Simulation summary

| formula | space group | case | functional | computed bandgap [eV] | experiment |
|---|---|---|---|---|---|
| rhombohedral scandium fluoride | R-3c, rhombohedral | - | r²SCAN | 7.0 | - |
| AlBN2 | P3m1 | (11-20) surface, 7.1 Å film | HSE06@PBE | 3.6 | - |
| antimony trisulfide | R-3m, rhombohedral | freestanding sheet, 1 layer | HSE06 | 1.2 | bulk Sb2S3 (orthorhombic stibnite, Pnma): band gap 1.7 eV (single crystal, optical absorption) |
| lithium disulfide | P6<sub>3</sub>/mmc, hexagonal | - | r2SCAN+rVV10 | 1.4 | - |